Q: What does HSE06 give for Ga₂AlN₃ in F222, No. 22?
A: The calculated band gap is 3.8 eV.
As measured, Ga2AlN3 (alloy, P63mc) has a band gap of 4.09 eV (film, photoluminescence peak).

Task: estimate the evGW0@r2SCAN result for Al4PAsSb2 in Cm (+3% uniaxial strain along [001]).
Answer: calculated band gap 1.4 eV

Task: estimate the LDA result for InGa₇Te₂Se₆ in P3m1, No. 156.
Answer: calculated band gap 0.0 eV

Q: What does B3PW91 give for MgVSbO6 in Cm?
A: The calculated band gap is 3.8 eV.

Q: What does HSE06 give for hexagonal Ni₂In in P6₃/mmc, No. 194?
A: The calculated band gap is 0.0 eV.

Task: estimate the LDA result for PbZnTe₂ in C2/m, No. 12 (remark: doubtful: the gap is so narrow that the bands may be crossed or inverted).
Answer: calculated band gap 0.1 eV

Q: What does AK13 give for KBiSTe in R3m, No. 160 (R3m order with 33% unlike pairs) (remark: doubtful: a label or description may not fit the structure that was computed)?
A: The calculated band gap is 2.3 eV.

Task: estimate the HSE06 result for BaCaAl2O5 in Cm.
Answer: calculated band gap 4.5 eV

Task: estimate the revM06 result for SiBr₄ in I4̄3m, No. 217.
Answer: calculated band gap 7.2 eV

Task: estimate the optPBE-vdW result for HgBeP in P63/mmc (on the lattice of NaBeP).
Answer: calculated band gap 0.0 eV

Q: What does HSE06 give for BeCu₂PbSe₄ in Ama2, No. 40 (+4.5% shear strain between [010] and [001])?
A: The calculated band gap is 0.0 eV.

Task: estimate the HSE06 result for In₂Al₄As₅Sb in P3m1, No. 156 (+1% biaxial strain in the (0001) plane).
Answer: calculated band gap 1.1 eV

Task: estimate the PBEsol result for Mg₂Ge in P6̄2m, No. 189.
Answer: calculated band gap 0.0 eV
Experimentally, Mg2Ge (Fm-3m) has a band gap of 0.54 eV (polycrystal).

Task: estimate the HSE06+D3(BJ) result for C₄N₄O₄Ge in P2₁/c, No. 14 (on the lattice of C4N4O4Si).
Answer: calculated band gap 6.8 eV

Q: What does PBEsol give for RePd₅ in Cmmm, No. 65 (-1.2% biaxial strain in the (001) plane)?
A: The calculated band gap is 0.0 eV.

Task: estimate the r2SCAN+D4 result for CO₂ in P4₂/mnm, No. 136.
Answer: calculated band gap 7.2 eV

Q: What does GW (G₀W₀@r2SCAN) give for Ti₂ZrSnS₈ in P2/m, No. 10?
A: The calculated band gap is 1.1 eV.

Task: estimate the LDA result for TaPd₂Au in I4/mmm, No. 139 (on the lattice of TaPd2Cu).
Answer: calculated band gap 0.0 eV

Task: estimate the HSE06 result for In₂GaAs₃ in C2/m, No. 12 (at 4 GPa).
Answer: calculated band gap 0.0 eV

Task: estimate the HSE12s result for Y₈C₂BiPb₃ in Amm2, No. 38.
Answer: calculated band gap 0.0 eV

Task: estimate the DD-r2SCANH result for C3H9ISn in P21/m (at 3 GPa).
Answer: calculated band gap 5.5 eV

Q: What does vdW-DF2 give for Sn₃HfS₃Se₅ in P3m1, No. 156 (+2% biaxial strain in the (0001) plane, other dimensions held)?
A: The calculated band gap is 0.8 eV.

Q: What does PBEsol give for NbMoW₅ in Cm, No. 8 (+3% biaxial strain in the (001) plane) (remark: doubtful: it relaxed to a cell whose proportions differ from the given one's by over 8%)?
A: The calculated band gap is 0.0 eV.

Task: estimate the HSE06 result for BaGeF in R-3m.
Answer: calculated band gap 0.0 eV

Task: estimate the r2SCAN result for Sc₄AuCu₂Ga in R3̄m, No. 166.
Answer: calculated band gap 0.0 eV

Q: What does GW (G₀W₀@PBE) give for Se in C222₁, No. 20?
A: The calculated band gap is 1.5 eV.
In experiments on Se (P3121), the band gap is 1.85 eV (300 K).

Task: estimate the HSE06 result for Sr₂Ir₂Al₇Cd in P2/m, No. 10.
Answer: calculated band gap 0.0 eV

Q: What does r2SCAN+rVV10 give for Cu2CrSe4 in I-42m (+1% uniaxial strain along [001])?
A: The calculated band gap is 0.2 eV.

Task: estimate the B3PW91 result for Li2MoSe4 in Fd-3m.
Answer: calculated band gap 1.5 eV

Q: What does HSE06 give for LaBi₂O₄Cl in P4/mmm, No. 123 (+1% biaxial strain in the (001) plane, other dimensions held)?
A: The calculated band gap is 2.1 eV.
Measurements on unstrained LaBi2O4Cl (P21/c) find a band gap of 2.79 eV (powder, optical absorption edge).

Q: What does PBEsol give for GaNbCN in P-6m2?
A: The calculated band gap is 0.0 eV.

Q: What does PBEsol give for Zn₂SnTe₃ in P3̄m1, No. 164?
A: The calculated band gap is 0.0 eV.